{"compound": "LiAg2Sc3O6", "space_group": "C2/m, no. 12", "method": "r2SCAN", "remark": "doubtful", "harmonic mean of the directional hole effective masses [m_0]": 2.309}
{"compound": "Al3BN2P2", "space_group": "P-4m2, no. 115", "system": "(001) biaxial strain, ε = +0.8%", "method": "TPSS", "elastic strain energy [meV atom⁻¹]": 1.083, "average in-plane normal stress (+ tensile, − compressive) [GPa]": 1.696}
{"compound": "Rb4AuI3", "space_group": "Cmmm, no. 65", "system": "6 GPa", "method": "HSE06", "calculated E_g [eV]": 3.9}
{"compound": "FePbF6", "space_group": "R-3", "system": "on the lattice of FeSnF6", "method": "MS-PBEl", "density of states N(E) averaged over approximately E_F ± 0.2 eV [states/eV per atom]": 0.138, "spin polarization around the Fermi energy [%]": -53.44, "maximum local spin moment [Bohr magnetons]": 4.097}
{"compound": "zinc-blende BeSe", "space_group": "F-43m, no. 216", "system": "(001) biaxial strain, ε = -0.5%", "measured": "unstrained BeSe (F-43m): band gap = 4.2 eV", "method": "HSE06", "calculated E_g [eV]": 3.5}
{"compound": "Zr5RuAl4", "space_group": "P4/mmm, no. 123", "method": "r2SCAN", "density of states N(E) averaged over approximately E_F ± 0.2 eV [states/eV per atom]": 0.679}
{"compound": "ScCd2BiO6", "space_group": "R3", "method": "r²SCAN+D3(BJ)-ATM", "heat of formation [eV/atom]": -1.8}
{"compound": "SnC2N2S2", "space_group": "P-1", "method": "HSE06+BSE", "electron–hole binding energy of the lowest direct excitonic state [eV]": 0.547, "lowest optically allowed excitonic transition energy [eV]": 2.696, "index of refraction n at a wavelength of 589 nm accounting for electron-hole attraction": 2.694}
{"compound": "Mg2RuIn", "space_group": "Imm2, no. 44", "method": "PBEsol", "mean atomic volume [Å³/atom]": 17}
{"compound": "LiVOsSi", "space_group": "F-43m, no. 216", "method": "r2SCAN", "length of lattice vector a [Å]": 5.852, "crystal density [g cm⁻³]": 9.155, "average nearest-neighbor distance [Å]": 2.534}
{"compound": "L12 PtPd3", "space_group": "Pm-3m, no. 221", "method": "SCAN", "mean atomic volume [Å³/atom]": 15}
{"compound": "MgCd2HgTe4", "space_group": "P3m1", "method": "r2SCAN", "lowest zone-center optical phonon frequency (negative if imaginary) [cm⁻¹]": 20.32, "average κ_L at 300 K [W/(m·K)]": 2.120, "lattice contribution to the thermal conductivity normal to the c axis at 300 K [W/(m·K)]": 2.413, "mean phonon thermal conductivity κ_ph at 300 K, excluding phonon-isotope scattering [W/(m·K)]": 2.152}
{"compound": "CsRbHOCl", "space_group": "P1", "system": "-0.75% biaxial strain in the (001) plane", "method": "MACE-MPA-0 (machine-learned potential)", "mean atomic volume [Å³/atom]": 28}
{"compound": "rock-salt InSe", "space_group": "Fm-3m", "system": "+3% uniaxial strain along [001]", "method": "r²SCAN-L", "density of states N(E) averaged over approximately E_F ± 0.2 eV [states/eV per atom]": 0.447, "average v_F [10⁵ m/s]": 8.660, "elastic strain energy [meV atom⁻¹]": 1.309, "uniaxial stress σ (positive in tension) [GPa]": 0.550}
{"compound": "ordered In0.25Ga0.75As", "space_group": "Amm2, no. 38", "method": "PET-OMAD-S+D3(BJ) (machine-learned potential)", "heat of formation [eV/atom]": -0.2}
{"compound": "Y2ScInN4", "space_group": "R3m, no. 160", "method": "PET-OMAD-S (machine-learned potential)", "C44 [GPa]": 86.76, "Poisson's ratio ν_H in the Hill approximation": 0.258, "isotropic aggregate V_P [km/s]": 6.999, "isotropic aggregate V_S [km/s]": 3.995, "Θ_D (elastic) [K]": 561.5}
{"compound": "ordered WSe0.25Te1.75", "space_group": "Cm, no. 8", "system": "ε_[001] = -0.8%, uniaxial", "method": "rVV10", "remark": "without LO-TO splitting", "top zone-centre optical mode [cm⁻¹]": 247}
{"compound": "AuCrO2", "space_group": "P63/mmc, no. 194", "method": "PBEsol", "remark": "not the ground state", "maximum local spin moment [Bohr magnetons]": 2.522}
{"compound": "BaHfN2", "space_group": "P4/nmm", "measured": "band gap = 2.17 eV (polycrystal, optical absorption edge)", "method": "HSE06", "calculated E_g [eV]": 2.3}
{"compound": "LaAuOS", "space_group": "Cmme, no. 67", "method": "PBEsol", "heat of formation [eV/atom]": -2.0}
{"compound": "RbMgInF4", "space_group": "I4mm, no. 107", "method": "PBEsol", "mean atomic volume [Å³/atom]": 16}
{"compound": "Rb2SeCl4I2", "space_group": "I4/mmm, no. 139", "method": "EV93", "conduction-band effective mass [m_0]": 0.43}
{"compound": "Ti4Co7Ni", "space_group": "P2/m, no. 10", "system": "20 GPa", "method": "HSE03", "density of states N(E) averaged over approximately E_F ± 0.4 eV [states/eV per atom]": 0.907}
{"compound": "AgCu3", "space_group": "Pmmm, no. 47", "method": "PBEsol", "remark": "without LO-TO splitting", "top zone-centre optical mode [cm⁻¹]": 234}